Calculated properties

rock-salt ytterbium arsenide
functional: DFT-LDA
Yb spin moment: 0.00 Bohr magnetons
lab value: ordered moment = 0.85 μB (rock salt, for Yb, earlier experiment)

rhombohedral YbNaS2 [R-3m]
functional: RPBE
Yb spin moment: 0.53 Bohr magnetons

hexagonal AgYbGe [P-62m]
functional: vdW-DF3-opt2
Yb spin moment: 0.00 Bohr magnetons
lab value: ordered moment = 1.62 μB (for Yb, neutron diffraction)

monoclinic Yb3K6P5S20 [C2/c]
functional: revPBE
Yb spin moment: 0.56 Bohr magnetons